Crystal; Space group; System; measured; Theory; Remark; Result
tetragonal Nb2TiAu2; I4/mmm, #139; -; -; DFT-PBEsol; -; "in-plane ρλ product 9.090 10⁻¹⁶ Ω m²; ρλ along the c-axis 18.07 10⁻¹⁶ Ω m²; Voigt-Reuss-Hill Poisson ratio ν_VRH 0.381"
fluorite-type PtSn2; -; +2% (111) biaxial strain; unstrained PtSn2 (Fm-3m): volume = 22.25 Å³/atom (diffraction); PET-OMAD-S (machine-learned potential); -; volume per atom 22.5 Å^3/atom
orthorhombic CsTlGeCl5Br; Imm2, #44; -; -; PET-MAD-S 1.6 (machine-learned potential); without LO-TO splitting; highest optical phonon frequency at Γ 295 cm⁻¹
orthorhombic MnIrRhSn; Pmmm, #47; -; -; DFT-PBEsol; not the ground state; lowest q = 0 optical phonon frequency ν_opt (minus sign if imaginary) 111.7 cm⁻¹
trigonal NaBiF6; P312, #149; -; -; DFT-PBEsol; -; formation energy per atom -2.16 eV per atom
monoclinic CaBiSe3; C2/m, #12; -; -; DFT-r2SCAN; -; effective mass of electrons 0.27 m0
monoclinic MgPbSSe; C2/m, #12; -; -; DFT-PBEsol; -; calculated bandgap energy 0.83 eV
monoclinic Mo3RuCN3; Pm, #6; -; -; DFT-r2SCAN; -; volume per atom 10.2 Å^3/atom
orthorhombic Sc6Ir3Cu2Ag; Immm, #71; -; -; DFT-PBEsol; -; formation energy per atom -0.67 eV per atom
monoclinic Ni9CuAg2; C2/m, #12; -; -; DFT (LDA); doubtful: it includes the strain energy of another functional's geometry; E_mix (ref. Ni3Cu and Ni3Ag, both R-3m) 6.149 meV/atom
tetragonal CsAgOsO4; I-4, #82; -; -; r²SCAN+D3(BJ); -; reciprocal of the direction-averaged inverse hole effective mass 3.186 m0
L12 FePt3; -; -0.8% (001) biaxial strain; -; MEAM (force field); not the ground state; lowest q = 0 optical phonon frequency ν_opt (minus sign if imaginary) 121.2 cm⁻¹
orthorhombic CdHgZnS3; Pmm2, #25; -; -; PET-OMat-S (machine-learned potential); -; "VRH shear modulus G 21.43 GPa; VRH Young's modulus 57.08 GPa; Voigt-Reuss-Hill Poisson ratio ν_VRH 0.332; polycrystalline longitudinal sound velocity 3.962 km s⁻¹; polycrystalline shear wave velocity 1.989 km s⁻¹; Debye characteristic temperature from elastic data 229.5 K"
Pb3HgSTe3; R3m; -; -; optB86b-vdW; -; calculated bandgap energy 0.15 eV
BaLa2Se3; P-3m1; -; -; DFT-r2SCAN; -; formation energy per atom -2.28 eV per atom
cubic Fr2NaInF6; Fm-3m, #225; -; -; DFT-PBEsol; doubtful; reciprocal of the direction-averaged inverse hole effective mass 1.919 m0